## ZrPt2Se4Te2 (#156)
rev-vdW-DF2 results
theoretical E_g: 0.00 eV

## ScNi6Zn (#187)
r²SCAN results
ΔH_f: -0.19 eV atom⁻¹

## VFe2 (Fd-3m)
MACE-MPA-0 (machine-learned potential) results
remark: without LO-TO splitting
highest-frequency Γ mode without LO–TO splitting: 329 cm-1

## C2H6Br5SeTa (#36), on the lattice of C2H6Cl5SeTa
HSE06+D3(BJ) results
theoretical E_g: 2.80 eV

## SrNbF6 (#225)
PBEsol results
ΔH_f: -3.34 eV atom⁻¹

## LaGeNbO6 (#163)
PBEsol results
electron band mass: 1.16 m_0

## TaSe2 (R-3m), +0.8% uniaxial strain along [1-100]
r2SCAN+D3(BJ) results
average volume per atom: 22.5 Å^3/atom
experimental value: unstrained TaSe2 (P63/mmc): volume 21.58 Å³/atom (diffraction)

## TaVO5 (Pmc21), +1.5% biaxial strain in the (001) plane
PBEsol results
longest Ta–neighbour distance in the first coordination sphere: 2.031 angstrom
ε_zz (z normal to the (001) plane): -0.452 %

## Cs2RbNbOF5 (I4mm), -1% biaxial strain in the (100) plane
PBEsol results
average volume per atom: 20.3 Å^3/atom

## Nb8Co4SnSb3 (#8), -1.2% biaxial strain in the (100) plane
HSE06 results
electronic DOS in a window of about ±0.4 eV centered on the Fermi energy: 0.396 states/eV per atom
total energy per atom referenced to zero strain: 5.311 meV per atom
half-trace of the in-plane stress tensor (compression negative): -4.106 GPa

## InSiTe3, two-dimensional crystal
TASK results
ionization potential (IP): 5.50 eV

## CoCu7 (#187)
SevenNet-0 (machine-learned potential) results
elastic stiffness coefficient c44: 12.86 GPa
polycrystalline Poisson's ratio ν (Hill average): 0.387
v_L (polycrystal): 4.362 km s⁻¹
shear sound speed (polycrystalline): 1.871 km s⁻¹
Debye temperature Θ_D from the average sound velocity: 269.0 K